orthorhombic LaYCo2Ru2 [Imm2, orthorhombic] by DFT-PBEsol -> bulk modulus 146 GPa
orthorhombic BaCu2S2 [Pnma, orthorhombic] by r2SCAN+rVV10 -> shear modulus μ 38 GPa, tensile modulus 98 GPa
monoclinic CrGa4Ge [C2/m, monoclinic] by DFT-r2SCAN -> ΔE vs. competing phases 58 meV per atom
monoclinic Al4TaNb3O16 [Pm, monoclinic] by DFT-r2SCAN -> crystal density 4.85 g/cm^3, ΔE vs. competing phases 2 meV per atom, E_coh 6.75 eV atom⁻¹
monoclinic Ca2AlOsO6(11-2) [P2_1/c, monoclinic] by DFT-r2SCAN -> surface energy γ 1.68 J m-2
orthorhombic K2CuCo2(SH)S3 [Aem2, orthorhombic] by a study of an altermagnet's splitting in HSE06 (with r2SCAN's k-mesh correction) (remark: from a coarse k-mesh) -> HSE06-calculated average altermagnetic (AM) splitting of opposite-spin bands 0.073 eV
trigonal Pt2Rh3O7 [P3, trigonal] by DFT-r2SCAN -> bulk modulus 212 GPa
Er2LuC2 [R-3m] by DFT-r2SCAN -> crystal density 8.89 g/cm^3, ΔE vs. competing phases 2 meV per atom, total DOS at the Fermi energy 0.26 per eV per atom
orthorhombic YC3N5 [Pmmn, orthorhombic] by r2SCAN+rVV10 -> calculated band gap 2.89 eV
monoclinic ScRu3Au [P2_1/c, monoclinic] by DFT-r2SCAN -> magnetization M 0.00 μB/atom
α-MnBi by DFT-r2SCAN -> mean atomic volume 24.3 A^3/atom [observed: volume 24.50 Å³/atom (diffraction)]
orthorhombic SnRu7O16 [Cmmm, orthorhombic] by DFT-r2SCAN -> mean atomic volume 10.7 A^3/atom